First-principles data

r²SCAN predicts that LiZr (P4/nmm, No. 129) has a volume of 21.8 Å³/atom.
r²SCAN predicts that barium metaplumbate (Imma, No. 74) (+0.5% uniaxial deformation along [100]) has a longest distance from Pb to its first shell of neighbours of 2.180 Å and a mean transverse strain of -0.120 %.
GGA-PBE gives RuMo (R-3m, No. 166) a volume of 14.8 Å³/atom.
GGA-PBEsol predicts that Zn4Mg3O7 (Imm2, No. 44) has a calculated band gap of 1.57 eV.
r²SCAN predicts that CoAg5Si2O8 (C2, No. 5) has a largest spin moment on one atom of 2.790 μB.
PET-OMat-S (machine-learned potential) predicts that ordered LiTa0.5Nb0.5O3 (R3, No. 146) has a volume of 11.6 Å³/atom.
rev-vdW-DF2 predicts that HfSnS4 (P-3m1, No. 164) (remark: without LO-TO splitting) has a top optical phonon of 344 cm-1.
PBE+D3(BJ) gives lithium hydroxide (P4/nmm, No. 129) (+2% equibiaxial strain in (001)) a hole mass (harmonic mean over directions) of 1.810 m_e, an energy relative to the unstrained cell of 1.269 meV/atom and a mean in-plane stress, positive in tension of 1.448 GPa.
rVV10 gives GeBi4Te7 (P-3m1, No. 164) a lattice constant a of 4.459 Å, a lattice constant c of 24.24 Å, a density of 7.169 g/cm³ and a mean distance to the nearest neighbour of 3.122 Å. Measurements on it find a = 4.36, c = 23.92 Å (powder XRD) and a density of 7.638 g/cm³ (trigonal, calculated from X-ray cell).
DFT-LDA predicts that Pd4ZrTe5Se5 (P3m1, No. 156) (remark: doubtful: it includes the strain energy of another functional's geometry) has an energy of formation of -0.41 eV/atom.
PET-OMat-S (machine-learned potential) predicts that tin monoselenide (P42/mmc, No. 131) has a volume of 31.2 Å³/atom. In experiments on SnSe (Fm-3m), the volume is 27.27 Å³/atom (diffraction).
HSE06@PBE predicts that a two-dimensional crystal of MoSeTe (-3% uniaxial strain along the shortest lattice vector) has a calculated smallest direct gap of 1.961 eV.
optB88-vdW predicts that PbZnCo4 (P-6m2, No. 187) (remark: doubtful: it includes the strain energy of another functional's geometry) has an energy of formation of 0.39 eV/atom.
GGA-PBEsol gives InPdSi (I4mm, No. 107) (remark: doubtful) a mean Fermi velocity of 9.122 10⁵ m/s.
WC predicts that ReTlS4 (I41/amd, No. 141) (pressurized to 3 GPa) has a hole mass (harmonic mean over directions) of 0.527 m_e.
GGA-PBE gives Li2H2SbCl (Pm, No. 6) (pressurized to 5 GPa) a lattice constant a of 4.509 Å, a lattice constant b of 4.057 Å, a lattice constant c of 4.716 Å, a density of 3.337 g/cm³, a mean distance to the nearest neighbour of 1.962 Å and a shortest distance from Sb to its first shell of neighbours of 1.731 Å.